{"compound": "PdPt4Si", "space_group": "I4/mcm", "method": "a learned potential, on a structure that the potential relaxed and DFT didn't", "volume of the MLFF-optimized structure without DFT optimization [Å³/atom]": 14.42, "MLFF formation energy E_form of the MLFF-optimised structure without DFT re-optimisation [eV per atom]": -0.334, "energy relative to competing phases from a machine-learning potential, on a geometry optimized with the potential but not with DFT [meV per atom]": 36}
{"compound": "Ni₂CaBaSi₂", "space_group": "Pmc2₁", "method": "a learned potential, on a structure that the potential relaxed and DFT didn't", "volume of the MLFF-optimized structure without DFT optimization [Å³/atom]": 21.61, "MLFF formation energy E_form of the MLFF-optimised structure without DFT re-optimisation [eV per atom]": -0.494, "energy relative to competing phases from a machine-learning potential, on a geometry optimized with the potential but not with DFT [meV per atom]": 43}
{"compound": "BaAlSi", "space_group": "P4/nmm", "method": "a learned potential, on a structure that the potential relaxed and DFT didn't", "volume of the MLFF-optimized structure without DFT optimization [Å³/atom]": 25.63, "MLFF formation energy E_form of the MLFF-optimised structure without DFT re-optimisation [eV per atom]": -0.353, "energy relative to competing phases from a machine-learning potential, on a geometry optimized with the potential but not with DFT [meV per atom]": 107}
{"compound": "Ba₃SiO", "space_group": "Cmcm", "method": "a learned potential, on a structure that the potential relaxed and DFT didn't", "volume of the MLFF-optimized structure without DFT optimization [Å³/atom]": 29.94, "MLFF formation energy E_form of the MLFF-optimised structure without DFT re-optimisation [eV per atom]": -1.250, "energy relative to competing phases from a machine-learning potential, on a geometry optimized with the potential but not with DFT [meV per atom]": 162}
{"compound": "Ba2Mn2O5", "space_group": "Pbam", "method": "a learned potential, on a structure that the potential relaxed and DFT didn't", "volume of the MLFF-optimized structure without DFT optimization [Å³/atom]": 13.89, "MLFF formation energy E_form of the MLFF-optimised structure without DFT re-optimisation [eV per atom]": -2.568, "energy relative to competing phases from a machine-learning potential, on a geometry optimized with the potential but not with DFT [meV per atom]": 8}
{"compound": "PtYCa₂Ge₂", "space_group": "Pnma", "method": "a learned potential, on a structure that the potential relaxed and DFT didn't", "volume of the MLFF-optimized structure without DFT optimization [Å³/atom]": 24.36, "MLFF formation energy E_form of the MLFF-optimised structure without DFT re-optimisation [eV per atom]": -0.834, "energy relative to competing phases from a machine-learning potential, on a geometry optimized with the potential but not with DFT [meV per atom]": 93}
{"compound": "Be₁₅GeS₁₆", "space_group": "I4̄3m", "method": "a learned potential, on a structure that the potential relaxed and DFT didn't", "volume of the MLFF-optimized structure without DFT optimization [Å³/atom]": 14.86, "MLFF formation energy E_form of the MLFF-optimised structure without DFT re-optimisation [eV per atom]": -1.171, "energy relative to competing phases from a machine-learning potential, on a geometry optimized with the potential but not with DFT [meV per atom]": 84}
{"compound": "NbSiSb", "space_group": "I4/mmm", "method": "a learned potential, on a structure that the potential relaxed and DFT didn't", "volume of the MLFF-optimized structure without DFT optimization [Å³/atom]": 18.07, "MLFF formation energy E_form of the MLFF-optimised structure without DFT re-optimisation [eV per atom]": -0.306, "energy relative to competing phases from a machine-learning potential, on a geometry optimized with the potential but not with DFT [meV per atom]": 192}
{"compound": "Hf2ReGa", "space_group": "Fm-3m", "method": "a learned potential, on a structure that the potential relaxed and DFT didn't", "volume of the MLFF-optimized structure without DFT optimization [Å³/atom]": 17.82, "MLFF formation energy E_form of the MLFF-optimised structure without DFT re-optimisation [eV per atom]": -0.374, "energy relative to competing phases from a machine-learning potential, on a geometry optimized with the potential but not with DFT [meV per atom]": 115}
{"compound": "Y2ScPt", "space_group": "Pnma", "method": "a learned potential, on a structure that the potential relaxed and DFT didn't", "volume of the MLFF-optimized structure without DFT optimization [Å³/atom]": 25.16, "MLFF formation energy E_form of the MLFF-optimised structure without DFT re-optimisation [eV per atom]": -0.694, "energy relative to competing phases from a machine-learning potential, on a geometry optimized with the potential but not with DFT [meV per atom]": 57}
{"compound": "Na2Ru3Rh3P5", "space_group": "Imm2", "method": "a learned potential, on a structure that the potential relaxed and DFT didn't", "volume of the MLFF-optimized structure without DFT optimization [Å³/atom]": 14.82, "MLFF formation energy E_form of the MLFF-optimised structure without DFT re-optimisation [eV per atom]": -0.621, "energy relative to competing phases from a machine-learning potential, on a geometry optimized with the potential but not with DFT [meV per atom]": 43}
{"compound": "Rb₂₆Si₆O₂₅", "space_group": "R3̄", "method": "a learned potential, on a structure that the potential relaxed and DFT didn't", "volume of the MLFF-optimized structure without DFT optimization [Å³/atom]": 21.44, "MLFF formation energy E_form of the MLFF-optimised structure without DFT re-optimisation [eV per atom]": -2.134, "energy relative to competing phases from a machine-learning potential, on a geometry optimized with the potential but not with DFT [meV per atom]": 51}
{"compound": "Hf₂MgKSe₆", "space_group": "P6̄2m", "method": "a learned potential, on a structure that the potential relaxed and DFT didn't", "volume of the MLFF-optimized structure without DFT optimization [Å³/atom]": 27.14, "MLFF formation energy E_form of the MLFF-optimised structure without DFT re-optimisation [eV per atom]": -1.362, "energy relative to competing phases from a machine-learning potential, on a geometry optimized with the potential but not with DFT [meV per atom]": 134}
{"compound": "NiLu₂I", "space_group": "Pnma", "method": "a learned potential, on a structure that the potential relaxed and DFT didn't", "volume of the MLFF-optimized structure without DFT optimization [Å³/atom]": 25.74, "MLFF formation energy E_form of the MLFF-optimised structure without DFT re-optimisation [eV per atom]": -0.695, "energy relative to competing phases from a machine-learning potential, on a geometry optimized with the potential but not with DFT [meV per atom]": 98}
{"compound": "Pt₄LaB₄", "space_group": "P4₂/n", "method": "a learned potential, on a structure that the potential relaxed and DFT didn't", "volume of the MLFF-optimized structure without DFT optimization [Å³/atom]": 13.57, "MLFF formation energy E_form of the MLFF-optimised structure without DFT re-optimisation [eV per atom]": -0.455, "energy relative to competing phases from a machine-learning potential, on a geometry optimized with the potential but not with DFT [meV per atom]": 112}
{"compound": "Al₃La₄Si₃", "space_group": "P3̄m1", "method": "a learned potential, on a structure that the potential relaxed and DFT didn't", "volume of the MLFF-optimized structure without DFT optimization [Å³/atom]": 25.13, "MLFF formation energy E_form of the MLFF-optimised structure without DFT re-optimisation [eV per atom]": -0.616, "energy relative to competing phases from a machine-learning potential, on a geometry optimized with the potential but not with DFT [meV per atom]": 95}
{"compound": "Be₂Ni₃Si", "space_group": "Cmcm", "method": "a learned potential, on a structure that the potential relaxed and DFT didn't", "volume of the MLFF-optimized structure without DFT optimization [Å³/atom]": 9.50, "MLFF formation energy E_form of the MLFF-optimised structure without DFT re-optimisation [eV per atom]": -0.495, "energy relative to competing phases from a machine-learning potential, on a geometry optimized with the potential but not with DFT [meV per atom]": 5}
{"compound": "Pd₁₃Ca₃Sb₂", "space_group": "I4/mmm", "method": "a learned potential, on a structure that the potential relaxed and DFT didn't", "volume of the MLFF-optimized structure without DFT optimization [Å³/atom]": 17.39, "MLFF formation energy E_form of the MLFF-optimised structure without DFT re-optimisation [eV per atom]": -0.508, "energy relative to competing phases from a machine-learning potential, on a geometry optimized with the potential but not with DFT [meV per atom]": 69}
{"compound": "FeAsO₄", "space_group": "P1̄", "method": "a learned potential, on a structure that the potential relaxed and DFT didn't", "volume of the MLFF-optimized structure without DFT optimization [Å³/atom]": 13.08, "MLFF formation energy E_form of the MLFF-optimised structure without DFT re-optimisation [eV per atom]": -1.575, "energy relative to competing phases from a machine-learning potential, on a geometry optimized with the potential but not with DFT [meV per atom]": 8, "experiment": "FeAsO4 (P21/c): volume 12.36 Å³/atom (diffraction), formation enthalpy -899 kJ/mol, or -1.553 eV/atom (298.15 K, calorimetry)"}